| crystal | symmetry | case | theory | volume [Å³ per atom] | measured |
|---|---|---|---|---|---|
| Li3Ni3CoO8 | #166 | - | r2SCAN meta-GGA | 8.7 | - |
| TaNb4Si2B | #46 | no spin | DFT (PBE) | 15.2 | - |
| ThAlGe | #109 | - | r2SCAN meta-GGA | 22.5 | - |
| LiBiO3 | R3c | - | r2SCAN meta-GGA | 11.6 | - |
| MnPtReO7 | #12 | - | r2SCAN meta-GGA | 12.4 | - |
| Cu6Fe2SnS8 | P-4m2 | - | DFT (PBE) | 18.2 | volume = 18.22 Å³/atom (diffraction) |
| Li2SrCaBi2 | #164 | - | r2SCAN meta-GGA | 27.7 | - |
| LaRh2B3 | #191 | - | r2SCAN meta-GGA | 13.1 | - |
| HoCrB4 | Cmmm | - | DFT (PBE) | 9.7 | - |
| Ba3P14 | #164 | - | r²SCAN+rVV10 | 27.0 | Ba3P14 (P21/c): volume = 24.94 Å³/atom (diffraction) |
| K2BaSnS4 | I-42m | - | r²SCAN+rVV10 | 31.2 | - |
| PbCu2Sc2O5 | #12 | - | r²SCAN+rVV10 | 14.7 | - |